| formula | symmetry | functional | magnetic moment [μ_B/atom] | measured |
|---|---|---|---|---|
| Lu2CoMnO6 | P21/c | r²SCAN+U | 0.60 | saturation moment per atom = 0.6 μB (monoclinic double perovskite, ceramic, in a saturating field, 0.5 K, pulsed-field extraction magnetometry) |
| K2Cd2MnS4 | C2/c | DFT-r2SCAN | 0.00 | - |
| Cs2LuO2F | Cmcm | HSEsol | 0.00 | - |
| CeTh2O6 | P-3m1 | DFT-r2SCAN | 0.00 | - |
| Bi2Mn3Se6 | C222 | r²SCAN+rVV10 | 0.45 | - |
| MgZnBe2Se4 | I-42m | r²SCANh | 0.00 | - |
| BiTeI | P3m1 | rev-vdW-DF2 | 0.00 | - |
| LuPtPb | P-62m | DFT-r2SCAN | 0.00 | - |
| CdCr2SeS3 | Imm2 | DFT-r2SCAN | 0.86 | - |
| GeSi2O6 | C2 | r²SCAN0 | 0.00 | - |
| MgGe(BO3)2 | P2/c | DFT-r2SCAN | 0.00 | - |
| cadmium metaborate | P21/c | DFT-r2SCAN | 0.00 | - |
| cesium hexafluorozirconate | P-3m1 | r²SCAN+rVV10 | 0.00 | - |
| Ruddlesden-Popper barium orthostannate | I4/mmm | HSEsol | 0.00 | - |
| TlAgTe2 | I-4m2 | DFT-PBE | 0.00 | - |
| CaCoSi2O6 | C2/c | r²SCAN+U+rVV10 | 0.00 | - |
| Ti7N3 | R3m | DFT-r2SCAN | 0.00 | - |
| cubic sodium molybdate | - | DFT-r2SCAN | 0.00 | - |
| YWC2 | P63/mmc | DFT-r2SCAN | 0.00 | - |
| LuCuS2 | Pnma | DFT-r2SCAN | 0.00 | - |
| ZnMn4S5 | R3m | r²SCAN+rVV10 | 0.00 | - |
| PbLu2O4 | Cmcm | DFT-r2SCAN | 0.00 | - |
| Ni2FeO2(BO3) | Pbam | DFT-r2SCAN | 0.33 | - |
| K2SrPb | P63/mmc | r²SCAN+rVV10 | 0.00 | - |